ZnWO4 (P2/c)
functional: SevenNet-0 (machine-learned potential)
cell volume per atom: 11.6 A^3/atom
experiment: volume = 11.07 Å³/atom (293 K, diffraction)

C7H8N4Te (P21)
functional: r2SCAN+D3(BJ)
cell volume per atom: 11.0 A^3/atom

Al2SbP (I-42d, tetragonal), under an applied pressure of 2 GPa
functional: r²SCAN
cell volume per atom: 25.1 A^3/atom

Ni5Co2Sn (I4/mmm, tetragonal), under an applied pressure of 10 GPa
functional: MACE-MPA-0 (machine-learned potential)
cell volume per atom: 11.4 A^3/atom

Ta2V2CrRh (P2/m, monoclinic)
functional: PET-OMat-S (machine-learned potential)
cell volume per atom: 14.9 A^3/atom

TiCo2Sn (P4/mmm, tetragonal)
functional: MACE-MPA-0 (machine-learned potential)
cell volume per atom: 14.2 A^3/atom
experiment: TiCo2Sn (Fm-3m): volume = 14.02 Å³/atom (diffraction)

CsNaLaRuO6 (F-43m)
functional: r²SCAN
cell volume per atom: 15.6 A^3/atom

VRe (P2_1/m, monoclinic)
functional: SOGGA
cell volume per atom: 13.6 A^3/atom

Mg2C (Fm-3m), +1% uniaxial strain along [111]
functional: r²SCAN
cell volume per atom: 13.3 A^3/atom

LiAgPb2Te2F2 (P-4m2)
functional: r²SCAN
cell volume per atom: 22.4 A^3/atom

MoCoGaC (P-3m1, trigonal)
functional: GGA-PBEsol
cell volume per atom: 11.6 A^3/atom

Ag2CuAsS4 (C2, monoclinic)
functional: r²SCAN
cell volume per atom: 20.9 A^3/atom

La2Ni2O7 (Fd-3m)
functional: BEEF-vdW
cell volume per atom: 12.7 A^3/atom

VSn (P6/mmm, hexagonal)
functional: SevenNet-l3i5 (machine-learned potential)
cell volume per atom: 19.9 A^3/atom

CdI3 (C2, monoclinic)
functional: PET-OMAD-S (machine-learned potential)
cell volume per atom: 42.6 A^3/atom

Fe5B2Si (I4/mcm), +0.8% uniaxial strain along [100]
functional: MACE-MPA-0 (machine-learned potential)
cell volume per atom: 9.6 A^3/atom

Mg6NiGa2 (P-62m, hexagonal)
functional: GGA-PBEsol
cell volume per atom: 18.5 A^3/atom

Lu2O2Se (lutetium oxyselenide) (P-3m1, trigonal)
functional: HSEsol
cell volume per atom: 15.9 A^3/atom

SrCuGa (P6_3/mmc, hexagonal)
functional: PET-OMAD-S (machine-learned potential)
cell volume per atom: 23.2 A^3/atom

ZnHg4Se2Te3 (I-4m2, tetragonal), -0.5% isotropic strain within the (001) plane
functional: Stillinger-Weber (force field)
cell volume per atom: 30.2 A^3/atom

Mg3CdHf4Au6 (Pm, monoclinic)
functional: PET-OMat-S (machine-learned potential)
cell volume per atom: 20.4 A^3/atom

WMoSe4 (P-6m2, hexagonal), ordered P-6m2 structure with 50% unlike-atom pairs
functional: SevenNet-0+D3(BJ) (machine-learned potential)
cell volume per atom: 20.1 A^3/atom

HfReS2Se2 (P-3m1, trigonal)
functional: LDA
cell volume per atom: 19.5 A^3/atom

Cs2CeBr6 (P-3m1, trigonal)
functional: PBEsol+D3(BJ)
cell volume per atom: 33.8 A^3/atom